First-principles data

Compound & Symmetry & measured & Theory & Result \\
\hline
manganese rhodium boride Mn$_{2}$RhB$_{2}$ & Cmmm & - & PBEsol & magnetic moment 0.76 μB/atom \\
Ca6Sn2O & Fm-3m & - & SG4 & wavenumber of the lowest-lying optical phonon at the Brillouin zone centre (negative if imaginary) 39.89 cm^-1 \\
ordered Ge$_{0.25}$Si$_{0.75}$ & P$\bar{6}$m2 & - & HSE06 & wavenumber of the lowest-lying optical phonon at the Brillouin zone centre (negative if imaginary) 73.44 cm^-1 \\
tetragonal yttrium niobate & I4$_{1}$/a & YNbO4 (C2/c): volume = 12.36 Å³/atom (diffraction) & TM & atomic volume 12.3 Å³/atom \\